Computed values

CoPd in P-6m2 by DFT (PBEsol) => volume 12.8 Å³/atom
sodium indate in R3̄m, #166, pressurized to 20 GPa by HSE06@PBE => theoretical smallest direct gap 4.241 eV; vs experimental value: NaInO2 (R-3m) at ambient pressure: band gap = 3.9 eV (powder)
CO2 in P6222 by SevenNet-0 (machine-learned potential) => volume 8.3 Å³/atom; vs experimental value: CO2 (Pa-3): volume = 14.82 Å³/atom (150 K, diffraction)
SnSiO4 in Pmma, at 4.5 GPa by DFT (PBE) => volume 21.7 Å³/atom
rock-salt LiCl in Fm-3m, +1% uniaxial strain along [111] by DFT (r2SCAN) (remark: doubtful; without LO-TO splitting) => highest zone-center phonon frequency 207 cm-1; vs experimental value: LiCl (Fm-3m): highest zone-centre phonon = 201 cm⁻¹ (film, far-infrared transmission)
HfSnO₄ in P4̄m2, #115 by GW (G₀W₀@PBEsol) => theoretical smallest direct gap 3.387 eV
Pt5Pd2NiSi8 in Pm, -1.2% uniaxial strain along [010] by DFT (r2SCAN) => density of states within about 0.4 eV of the Fermi level 0.266 states/eV per atom
Cd₃Mg₃SSe₅ in P3m1, #156 by LAK (remark: doubtful: it includes the strain energy of another functional's geometry) => formation energy -1.15 eV/atom
TaSnS2 in P63/mmc by DFT (PBEsol) => formation energy -0.95 eV/atom
MgZn₃Se₄ in Pmm2, #25 by PBE+D3(BJ) => formation energy -0.72 eV/atom
TiSSe in P3m1, #156, cell parameters taken from MoSSe by DFT-LDA => density of states within about 0.4 eV of the Fermi level 0.548 states/eV per atom
hexagonal chromium disilicide, ε_[0001] = +3%, uniaxial by DFT (PBEsol) => mean transverse strain -0.619 %
NaLaZr₂O₆ in Imm2, #44 by DFT (r2SCAN) => density 5.408 g/cm³, mean distance to the nearest neighbour 2.149 Å, lattice constant a 5.808 Å, lattice constant b 8.096 Å, lattice constant c 5.752 Å, shortest distance from Zr to another atom 2.080 Å
NbSiC₂ in R3m, #160 by DFT (PBE) => formation energy 0.10 eV/atom
W₂Se₃Te in Cm, #8 by rVV10 => density 8.911 g/cm³, mean distance to the nearest neighbour 2.605 Å, lattice constant a 27.73 Å, lattice constant b 3.413 Å, lattice constant c 5.898 Å, β of the conventional cell 102.1 °
IrNiCu₄Ga₄ in P4mm, #99, ε_[001] = -2.25%, uniaxial by DFT (PBE) => density of states within about 0.2 eV of the Fermi level 0.448 states/eV per atom